Calculated properties

Task: estimate the PBEsol result for a neutral Pt-on-Cr antisite in Cr2FePt9 (P4/mmm) (48-atom cell, from the pure elements).
Answer: ΔEf 0.91 eV

Task: estimate the PBEsol result for substitutional titanium on the hafnium site in HfCuSn (P6_3mc) (1 in every 12 substituted).
Answer: density of electronic states g(E) within roughly 0.4 eV on either side of the Fermi level 0.393 states/eV per atom

Q: What does PBEsol give for a (10-10)-oriented Mn5Ir surface (P-62m) (film thickness 3.8 Å) (remark: doubtful)?
A: The work function Φ is 4.20 eV.

Task: estimate the PBEsol result for a (101) film of Ca2LaAu2 (about 8 Å thick (on the ordered crystal's own axes), with Ba for the outermost Ca).
Answer: work function Φ 2.60 eV

Task: estimate the optPBE-vdW result for Ta2MoWS8 (Pmm2).
Answer: density of electronic states g(E) within roughly 0.4 eV on either side of the Fermi level 0.478 states/eV per atom and E_mix (ref. TaMoS4 and TaWS4, both Pmma) -0.049 meV per atom

Task: estimate the PBEsol result for BaMg2Bi2 (I4/mmm) (remark: without LO-TO splitting).
Answer: top zone-centre optical mode 239 1/cm

Task: estimate the LDA result for the (100) surface of Hg2SeTe (P-4m2) (20.2 Å film) (remark: doubtful: it includes the strain energy of another functional's geometry).
Answer: surface energy 0.27 J/m2

Task: estimate the r2SCAN+rVV10 result for a 2D form of Sn2Te3 (Pnma) (2 monolayers).
Answer: mean nearest-neighbour (NN) spacing 2.942 Å, thickness t measured between outermost atomic centres 15.77 Å and mean layer spacing 8.154 Å

Q: What does r2SCAN give for a (101)-oriented ThFe2Ge2 surface (I4/mmm) (film thickness 3.8 Å)?
A: The mean nearest-neighbour (NN) spacing is 2.491 Å, the film thickness (nucleus to nucleus) is 3.037 Å and the closest atom–atom distance is 2.400 Å.

Task: estimate the HSE06 result for substitutional iodine on the tellurium site (site 2 of 4) in CdHg2Te3 (Pmm2) (1 in every 12 substituted) (remark: doubtful).
Answer: ΔE_sub 0.49 eV

Q: What does HSE06 give for a (101)-oriented RhNi4 surface (I4/m) (film thickness 9.0 Å) (remark: doubtful: the cells may be in different spin or electronic states, so their differences needn't come from the stated change)?
A: The work function Φ is 4.30 eV.

Task: estimate the r2SCAN result for the neutral selenium vacancy in CuAlSeTe (I2_12_12_1) (32-atom supercell, elemental reference states).
Answer: ΔEf 3.36 eV

Q: What does PBEsol give for NbCr2 (I4_1/amd)?
A: The volume per atom is 13.5 Å^3/atom.
Experimentally, NbCr2 (Fd-3m) has a volume of 14.13 Å³/atom (diffraction).

Q: What does HSE06 give for the (11-20) surface of InAlBP3 (P3m1) (9.3 Å film)?
A: The conduction band minimum below the vacuum level is 4.26 eV.

Q: What does HSE06 give for a (010)-oriented TaNbMnB4 surface (Imm2) (film thickness 6.4 Å) (remark: doubtful: it includes the strain energy of another functional's geometry)?
A: The surface energy is 3.56 J/m2.

Task: estimate the HSE06+D3(BJ) result for a neutral Te-on-Ti antisite (next to 6 Se) in Hf3Ti2Se9Te (P3m1) (45-atom cell).
Answer: density of electronic states g(E) within roughly 0.4 eV on either side of the Fermi level 0.147 states/eV per atom

Q: What does BEEF-vdW give for substitutional silver on the platinum site in RuPt2Al4 (R-3m) (1 in every 8 substituted) (remark: doubtful: it includes the strain energy of another functional's geometry)?
A: The ΔE_sub is 2.30 eV.

Q: What does LDA give for a (100)-oriented BaZn2AlGe surface (I4mm) (film thickness 11.1 Å)?
A: The density of electronic states g(E) within roughly 0.2 eV on either side of the Fermi level is 0.318 states/eV per atom.

Q: What does r2SCAN give for BeZnSi2P4 (Ama2)?
A: The cell parameter a is 7.394 Å, the lattice parameter b is 7.394 Å, the c lattice constant is 10.45 Å, the volumetric mass density is 2.957 g/cm³, the mean nearest-neighbour (NN) spacing is 2.202 Å and the Zn–neighbour distance averaged over the 4 closest atoms is 2.294 Å.

Task: estimate the PBEsol result for LaAuS2 (R-3m).
Answer: volume per atom 30.5 Å^3/atom

Task: estimate the PBEsol result for NaCuF3 (sodium trifluorocuprate) (Pnma) (remark: doubtful: it relaxed to a cell whose proportions differ from the given one's by over 8%).
Answer: largest local magnetic moment (spin contribution) 0.740 μ_B

Q: What does TM give for substitutional yttrium on the calcium site in Sr4CaO5 (I4/m) (1 in every 4 substituted) (remark: doubtful: it includes the strain energy of another functional's geometry)?
A: The ΔE_sub is -0.08 eV.

Task: estimate the r2SCAN result for substitutional tin on the indium site in tetragonal thallium indium telluride (I4/mcm) (with 12.5% tin).
Answer: cell parameter a 8.646 Å, c lattice constant 7.308 Å, avg. dopant–NN distance (4 neighbors) 2.916 Å and relative change in mean atomic volume 0.089 %

Q: What does HSE06 give for HfZrCSb (P-3m1) (remark: doubtful: it includes the strain energy of another functional's geometry)?
A: The enthalpy of formation is -0.90 eV per atom.

Q: What does HSE12 give for the (111) surface of V (Im-3m) (7.7 Å film)?
A: The work function Φ is 4.05 eV.
Experiment gives V (Im-3m) a work function of 4.3 eV.

Task: estimate the HSE12s result for ScZrFeGe2 (C2/m).
Answer: density of electronic states g(E) within roughly 0.4 eV on either side of the Fermi level 0.462 states/eV per atom

Task: estimate the PBEsol result for the (110) surface of Ni5Cu (P4/mmm) (5.2 Å film).
Answer: work function Φ 5.03 eV

Task: estimate the HISS result for Y2Co2Ga (P4/mbm) (remark: doubtful: it relaxed to a cell whose proportions differ from the given one's by over 8%).
Answer: density of electronic states g(E) within roughly 0.4 eV on either side of the Fermi level 0.412 states/eV per atom, spin polarisation in the vicinity of the Fermi level -11.98 % and largest local magnetic moment (spin contribution) 1.829 μ_B

Q: What does HSE06 give for WPt5Zn4 (P4/mmm)?
A: The density of electronic states g(E) within roughly 0.2 eV on either side of the Fermi level is 0.255 states/eV per atom.

Task: estimate the LDA result for the (001) surface of LaAs2 (lanthanum diarsenide) (P2_1/c) (film thickness 20.3 Å) (remark: doubtful: the gap is so narrow that the bands may be crossed or inverted).
Answer: calculated minimum direct energy gap 0.271 eV

Q: What does HSE06 give for a (010)-oriented Cd2HgS3 surface (Cmc2_1) (film thickness 10.8 Å)?
A: The calculated electronic band gap is 2.07 eV.

Q: What does r2SCAN give for the (010) surface of FePt3Cu2 (Cmmm) (5.8 Å film)?
A: The density of electronic states g(E) within roughly 0.2 eV on either side of the Fermi level is 0.531 states/eV per atom, the spin polarisation in the vicinity of the Fermi level is -45.56 % and the largest local magnetic moment (spin contribution) is 3.611 μ_B.